DFT results

perovskite barium zirconium trisulfide by DD-r2SCANH with spin-orbit coupling => calculated band gap 1.93 eV; vs experiment: band gap 1.83 eV (distorted perovskite, powder, diffuse reflectance and transmittance)
VNbO₅ [Pnma, no. 62] by HSE06 => calculated band gap 3.89 eV
MgB₇ (magnesium heptaboride) [Imma, no. 74] by HSE06 => calculated band gap 2.16 eV; vs experiment: band gap 1.9 eV (single crystal, UV-vis spectroscopy)
Mn₂Ba₂O₅ [C2, no. 5] by HSE06 => calculated band gap 2.86 eV
CoNa₂O₃ [Cmc2₁, no. 36] by HSE06 => calculated band gap 2.97 eV
CmCo₂ [I4₁/amd, no. 141] by r2SCAN => calculated band gap 0.00 eV
ReHgCl₆ [R3̄, no. 148] by HSE06 => calculated band gap 1.83 eV
ReSn₄Na₁₅O₁₈F₂ [P1̄, no. 2] by HSE06 => calculated band gap 3.92 eV
La3Rh2Ge4 [C2/m] by r2SCAN => calculated band gap 0.00 eV
ReHfBa₂N₅ [Imma, no. 74] by r2SCAN => calculated band gap 1.71 eV
AuAlWO6 [P2/c] by r2SCAN => calculated band gap 1.89 eV
SiTeO5 [P-3c1] by r2SCAN+rVV10 => calculated band gap 3.04 eV